SrNb8O14 (Pbam) / HSE06 / computed band gap: 0.92 eV
KPbIO6 (P312) / an optimally tuned hybrid (PBE-based, with a spin-orbit correction) / computed excess of the least direct gap over the band gap, by the optimally tuned hybrid: 0.08 eV
CoZn13 (C2/m) / r2SCAN / volume: 13.8 Å³/atom; vs expt.: volume 14.32 Å³/atom (diffraction)
SmBr3 (Cmcm), no spin / r²SCAN+rVV10 / energy of formation: -2.17 eV/atom; vs expt.: SmBr3 (Cmcm): formation enthalpy -216 kcal/mol (298 K)
orthorhombic Th2Zr3Ge4 (No. 62) / r2SCAN / density: 8.62 g/cm³ / energy above competing phases: -36 meV/atom / cohesive energy: 5.88 eV/atom / states at Fermi level: 0.58 per eV per atom
double perovskite Sr2CoNbO6 (No. 225) / HSE06 / computed band gap: 3.82 eV
NbO(AsO4) (P4/n) / r²SCAN+rVV10 / shear modulus: 58 GPa / Young's modulus: 135 GPa
monoclinic Ba5Zn2 (No. 15) / r²SCAN+rVV10 / volume: 46.0 Å³/atom
C40 vanadium disilicide (No. 181) / r2SCAN / mean energy of a set of vacancies: 2.15 eV
triclinic Li8Ta7WO24 (No. 1) / r2SCAN / shear modulus: 74 GPa / Young's modulus: 172 GPa
Hf24Ge15Bi (Imm2) / r2SCAN / net moment: 0.00 μB/atom
orthorhombic SrMg5Cu2 (No. 71) / r2SCAN / volume: 22.6 Å³/atom
tetragonal LiLa3Te4 (No. 139) / r²SCAN+rVV10 / volume: 32.9 Å³/atom
(10-10)-oriented hexagonal Zr5NiSb3 surface (No. 193), nonmagnetic calculation / PBEsol / surface energy: 1.33 J/m2
monoclinic ZrTi4N (No. 15) / r2SCAN / energy of formation: -0.68 eV/atom
rhombohedral Y4HfN4 (No. 166) / r2SCAN / shear modulus: 67 GPa / Young's modulus: 173 GPa
(3 1 1)-oriented cubic K2AgBiCl6 surface (No. 225) / r²SCAN+rVV10 / surface energy: 0.20 J/m2
rhombohedral magnesium zirconate (No. 148) / a search for surface states (r²SCAN) (remark: may differ on a face or cut of like energy) / computed semilocal surface band gap: 5.10 eV
orthorhombic Ba2BeP2 (No. 72) / HSE06 / volume: 26.6 Å³/atom
monoclinic TaMoC (No. 12), carbon self-interstitial / r2SCAN / binding energy of one added C atom: -0.66 eV / volume that one added C atom takes up: 4.7 Å³ / change of the cell's net moment with one C atom added: 0.00 μB
Tl6Te3S (C2/m) / r2SCAN / volume: 33.7 Å³/atom
(10-10)-oriented hexagonal RbMo3Te3 surface (No. 176) / RPBE / work function: 2.81 eV
monoclinic Gd(CN2)Cl (No. 11) / HSE06 / computed band gap: 4.62 eV
CeNi4Zn (P-6m2) / r²SCAN+rVV10 / volume: 13.8 Å³/atom
Ba8Pt5 (Amm2), neutral Ba vacancy / r2SCAN / change of the net moment by a vacancy: 0.00 μB
tetragonal AgCuIn2Se4 (No. 82) / derived from HSE06, and from the study of doping limits (r²SCAN+rVV10, against HSE06's band edges) / span between the two doping limits: 0.89 eV
orthorhombic NbCuGa (No. 38) / r2SCAN / volume: 14.4 Å³/atom
tetragonal YPt5As (No. 123) / r2SCAN / density: 15.89 g/cm³ / energy above competing phases: -21 meV/atom / cohesive energy: 5.83 eV/atom / states at Fermi level: 0.25 per eV per atom
Cu4Mo5O17 (P-1), (100) surface / r2SCAN / surface energy: 0.36 J/m2
triclinic Ba16PbCo15O48 (No. 2) / r²SCAN+U / energy of formation: -1.94 eV/atom
triclinic LaSc7Cr8Te8O48 (No. 2) / HSE06 / computed band gap: 4.22 eV
(01-15)-oriented rhombohedral La4TeS3 surface (No. 166) / LDA / surface energy: 0.94 J/m2